formula & symmetry & case & functional & remark & result & expt. \\
\hline
ordered Al$_{2}$Sn$_{0.5}$Si$_{0.5}$S & #82 & - & PET-OMat-S (machine-learned potential) & - & softest optical mode frequency at q = 0 (negative if unstable) 86.51 1/cm & - \\
RbAgTiF$_{6}$ & #149 & - & DFT-PBEsol & - & softest optical mode frequency at q = 0 (negative if unstable) 17.27 1/cm; average high-frequency dielectric constant 2.300; orientationally averaged refractive index in the long-wavelength limit 1.517 & - \\
Sc2InAlN4 & Pm & - & hybrid DFT (HSE06) & - & softest optical mode frequency at q = 0 (negative if unstable) 121.4 1/cm & - \\
B$_{3}$PAsSb & #44 & at 6 GPa & DFT (r2SCAN) & - & softest optical mode frequency at q = 0 (negative if unstable) 144.9 1/cm; mean phonon thermal conductivity κ$_{ph}$ at a temperature of 300 K 225.8 W/mK; mean phonon thermal conductivity κ$_{ph}$ at 300 K, excluding phonon-isotope scattering 277.3 W/mK & - \\
orthorhombic nickel germanide & - & +2% uniaxial strain along [001], other dimensions held & hybrid DFT (HSE06) & - & softest optical mode frequency at q = 0 (negative if unstable) 104.8 1/cm & - \\
Rh$_{2}$AgGe & #123 & - & PET-OMat-S (machine-learned potential) & - & softest optical mode frequency at q = 0 (negative if unstable) 48.87 1/cm & - \\
ScPtPd$_{2}$ & #123 & at 15 GPa & hybrid DFT (HSE06) & - & softest optical mode frequency at q = 0 (negative if unstable) 144.6 1/cm & - \\
Ti$_{4}$CN$_{2}$O & #10 & - & MACE-MPA-0 (machine-learned potential) & - & softest optical mode frequency at q = 0 (negative if unstable) 169.8 1/cm & - \\
Pt$_{3}$SeS$_{3}$Te$_{2}$ & #156 & +1.2% biaxial strain in the (0001) plane & rVV10 & - & softest optical mode frequency at q = 0 (negative if unstable) 30.65 1/cm & - \\
wurtzite zinc oxide & #186 & -2.25% biaxial strain in the (10-10) plane & DFT-PBEsol & - & softest optical mode frequency at q = 0 (negative if unstable) 83.97 1/cm; mean phonon thermal conductivity κ$_{ph}$ at a temperature of 300 K 43.43 W/mK; lattice thermal conductivity perpendicular to the c axis at 300 K 41.64 W/mK; c-axis lattice thermal conductivity at 300 K 47.02 W/mK; mean phonon thermal conductivity κ$_{ph}$ at 300 K, excluding phonon-isotope scattering 48.13 W/mK & unstrained ZnO (P63mc): thermal conductivity = 60 W/(m K) (300 K), thermal conductivity = 54 W/(m K) (single crystal, along c, 300 K); unstrained ZnO (wurtzite, P63mc): thermal conductivity = 60 W/(m K) (in the basal plane) \\
ordered Ga$_{0.25}$Al$_{0.75}$As$_{0.75}$Sb$_{0.25}$ & #25 & - & PET-MAD-S 1.6 (machine-learned potential) & - & softest optical mode frequency at q = 0 (negative if unstable) 64.36 1/cm; mean phonon thermal conductivity κ$_{ph}$ at a temperature of 300 K 32.39 W/mK; mean phonon thermal conductivity κ$_{ph}$ at 300 K, excluding phonon-isotope scattering 32.92 W/mK & - \\
aluminum niobate & #216 & - & BLYP & - & softest optical mode frequency at q = 0 (negative if unstable) 57.84 1/cm & - \\
Sc$_{2}$CoIn & #123 & -1% biaxial strain in the (100) plane & DFT (r2SCAN) & - & softest optical mode frequency at q = 0 (negative if unstable) 124.6 1/cm & - \\
Sr$_{2}$H$_{4}$SeS$_{3}$ & #8 & -3% uniaxial strain along [001], other dimensions held & r2SCAN+D3(BJ) & - & softest optical mode frequency at q = 0 (negative if unstable) 25.00 1/cm & - \\
WPtHg & P4/nmm & on the lattice of WPtAg & MACE-MPA-0 (machine-learned potential) & - & softest optical mode frequency at q = 0 (negative if unstable) 24.76 1/cm & - \\
SeF4 & P21 & - & r2SCAN+D3(BJ) & doubtful: it relaxed to a cell whose proportions differ from the given one's by over 8% & softest optical mode frequency at q = 0 (negative if unstable) 22.18 1/cm & - \\
Rb$_{2}$PdF$_{3}$Cl & #38 & on the lattice of K2PdF3Cl & r2SCAN+D3(BJ)-ATM & - & softest optical mode frequency at q = 0 (negative if unstable) 84.70 1/cm; average high-frequency dielectric constant 2.706; orientationally averaged refractive index in the long-wavelength limit 1.645 & - \\
Cu2CdSnSeTe3 & Cm & -1.5% uniaxial strain along [010] & DFT (r2SCAN) & - & softest optical mode frequency at q = 0 (negative if unstable) 44.66 1/cm & - \\
ScZn2 & P6/mmm & -3% biaxial strain in the (0001) plane, other dimensions held & DFT (LDA) & - & softest optical mode frequency at q = 0 (negative if unstable) 128.4 1/cm & - \\
ordered Sn$_{0.125}$Ge$_{0.125}$Si$_{0.75}$ & #25 & +1.5% shear strain between [010] and [001] & hybrid DFT (HSE06) & - & softest optical mode frequency at q = 0 (negative if unstable) 78.13 1/cm & - \\
MgTaIrZn & #216 & - & hybrid DFT (HSE06) & - & softest optical mode frequency at q = 0 (negative if unstable) 112.9 1/cm & - \\
CaPbSSe & R3m & - & DFT (r2SCAN) & - & softest optical mode frequency at q = 0 (negative if unstable) 62.00 1/cm; mean phonon thermal conductivity κ$_{ph}$ at a temperature of 300 K 1.816 W/mK; lattice thermal conductivity perpendicular to the c axis at 300 K 1.843 W/mK; c-axis lattice thermal conductivity at 300 K 1.762 W/mK; mean phonon thermal conductivity κ$_{ph}$ at 300 K, excluding phonon-isotope scattering 1.825 W/mK & - \\
PdCu4Sb & F-43m & +1.12% shear strain between [001] and [110] & DFT (r2SCAN) & - & softest optical mode frequency at q = 0 (negative if unstable) 40.91 1/cm & - \\
YOsGe$_{3}$ & #107 & - & DFT-PBEsol & - & softest optical mode frequency at q = 0 (negative if unstable) 93.06 1/cm & - \\